NiAs-type SnCu, ε_biax = +2.4% in the (10-10) plane by PET-OMAD-S (machine-learned potential) (remark: without LO-TO splitting) → highest optical phonon frequency at Γ 206 1/cm
BaPt4In in F-43m by r2SCAN → a-axis lattice constant 7.797 angstrom, calculated density 14.47 g/cc, mean nearest-neighbour distance 2.902 angstrom
AlGaSe5 in I-4 by PBEsol → heat of formation -0.47 eV atom⁻¹
Mn2FeHf3Sb6 in P-31m by SevenNet-0 (machine-learned potential) → heat of formation -0.26 eV atom⁻¹
Ta2NbCN2 in Ama2 by HSE06 → density of states within about 0.4 eV of the Fermi energy 0.173 states/eV per atom
K2BaTa2O7 in I4/mmm, under an applied pressure of 4 GPa by r2SCAN → computed smallest direct gap 2.949 eV
InMnGaF6 in P312 by PBEsol+U → net magnetic moment μ 0.56 Bohr magnetons per atom
BaSiP2O8 in C2/m, -3% [010] uniaxial strain by PBEsol → cell volume per atom 12.4 Å³/atom
Hf3S5Se in R3 by BEEF-vdW → directional harmonic mean hole mass ⟨1/mh*⟩⁻¹ 0.382 m0
SrI2 in R-3m by rev-vdW-DF2 → cell volume per atom 45.3 Å³/atom [experiment: SrI2 (Pbca): volume 41.18 Å³/atom (diffraction)]
TlGaSSe in R3m by r2SCAN+D4 → conduction-band effective mass 0.10 m0
NaBaTi2O6 in P4/mmm by HSE06 → density of states within about 0.2 eV of the Fermi energy 0.370 states/eV per atom
SrCuSn3 in I4mm, on the lattice of SrCuGe3 by HSE06 → density of states within about 0.2 eV of the Fermi energy 0.173 states/eV per atom
Al5InAs6 in P-31m, -3% [1-100] uniaxial strain by BEEF-vdW → cell volume per atom 19.5 Å³/atom
Ta3Pt4 in I4/mmm by r2SCAN → heat of formation -0.73 eV atom⁻¹
Na2CdSnS3Se in Cm by HSE06 → computed energy gap 2.28 eV
Cs4Ca2Te3S in Cm by HSE06 → highest Γ-point phonon frequency of the simulation cell 274.4 1/cm, mixing enthalpy with respect to Ibam Cs2CaTe2 and Ibam Cs2CaS2 3.783 meV atom⁻¹
trigonal silver fulminate (AgNCO), under an applied pressure of 8 GPa by PBE0 → computed energy gap 5.08 eV
Ta3MoV2C6 in P4mm by r2SCAN → density of states within about 0.4 eV of the Fermi energy 0.466 states/eV per atom
TeO2 in Fdd2, +2% biaxial strain in the (001) plane by PBEsol → cell volume per atom 15.8 Å³/atom [experiment: unstrained TeO2 (P41212): volume 14.66 Å³/atom (diffraction)]
HfZrAuAg in P4mm by r2SCAN → computed energy gap 0.00 eV
Co9Ni2Ir in P-62m by HSE06 (remark: doubtful: the run may have ended in a false, metastable or unconverged electronic or spin state) → net magnetic moment μ 1.61 Bohr magnetons per atom
InPbI2Br in Cm by PBEsol → computed energy gap 1.37 eV
La2IrNi2 in Immm by PET-OMat-S (machine-learned potential) (remark: without LO-TO splitting) → highest optical phonon frequency at Γ 215 1/cm
ZnTe in R-3m by LDA → cell volume per atom 25.8 Å³/atom [experiment: ZnTe (F-43m): volume 28.22 Å³/atom (diffraction)]
InGa5P5Sb in P3m1, ε_biax = -1.2% in the (0001) plane by r2SCAN → cell volume per atom 22.0 Å³/atom
Ta2O5 in Pmmn by PBEsol → computed energy gap 2.27 eV [experiment: Ta2O5 (phase not stated): band gap 4.0 eV]
TaVPt6 in Cmmm, ε_biax = +2.4% in the (001) plane by LDA → net magnetic moment μ 0.04 Bohr magnetons per atom
ZnZr2N in R-3m by HSE06 (remark: doubtful: it includes the strain energy of another functional's geometry) → heat of formation -1.05 eV atom⁻¹
Lu2Mn3NiSi4 in C222 by PBEsol → heat of formation -0.69 eV atom⁻¹
AgLi4NBr2 in R-3m, cell parameters taken from NaLi4NBr2 by PBE0-1/3 → lowest zone-center optical phonon frequency (negative if imaginary) 51.20 1/cm
MgAg2Sn in P4/mmm by MS1 → density of states within about 0.2 eV of the Fermi energy 0.287 states/eV per atom